Calculated properties

crystal & space group & system & functional & remark & computed energy band gap [eV] & experimental value \\
\hline
FeSeS & P2$_1$/c & (010) facet, 11.0 Å thick film & r2SCAN+rVV10 & - & 0.3 & - \\
zinc molybdenum fluoride ZnMoF$_6$ & R-3 & (11-20) facet, 10.4 Å thick film & DFT-HSE06 & - & 1.4 & - \\
TiWNi2Si2 & P21/m & - & DFT-r2SCAN & - & 0.0 & - \\
zinc indium selenide Zn$_5$In$_2$Se$_8$ & I-4m2 & - & DFT (LDA) & - & 0.8 & - \\
intermetallic IrCu$_7$ & Pmmm & - & HISS & - & 0.0 & - \\
intermetallic Rh$_4$CoAl$_5$ & P4/mmm & (110) facet, 8.3 Å thick film & DFT (LDA) & - & 0.0 & - \\
Tl2ZnSnSe4 & I-42m & (100) surface, 12.0 Å film & DFT-HSE06 & - & 1.4 & - \\
intermetallic AuCu$_4$ & I4/mmm & (110) facet, 7.7 Å thick film & HSE12s & - & 0.0 & - \\
zirconium titanium molybdenum germanide ZrTi$_2$MoGe$_2$ & P4mm & - & DFT-HSE06 & - & 0.0 & - \\
thallium copper sulfide TlCuS & P4/nmm & 2D form, 1 layer thick & evGW0@r2SCAN & - & 1.4 & - \\
intermetallic RuIrCuAl & P4mm & (110) facet, 4.0 Å thick film & DFT-PBEsol & - & 0.0 & - \\
intermetallic Sc$_5$Ag$_4$Al & P4/mmm & (110) facet, 4.8 Å thick film & DFT-HSE06 & - & 0.0 & - \\
barium silver antimonide BaAgSb & - & (100) thin film, about 7 Å thick, orientation given in the ordered crystal's axes, with gold in place of the outermost silver & DFT-HSE06 & - & 0.0 & - \\
Bi4S3Se3 & Pmc21 & (010) surface, 11.5 Å film & DFT-HSE06 & - & 2.0 & - \\
Ru (ruthenium metal) & R-3m & (11-20) facet, 6.7 Å thick film & r2SCAN+SOC & - & 0.0 & bulk Ru (P63/mmc): band gap 0 eV (a metal, no gap) \\
intermetallic Sc$_2$FeAg & P4/mmm & (110) facet, 6.6 Å thick film & HISS+SOC & doubtful & 0.0 & - \\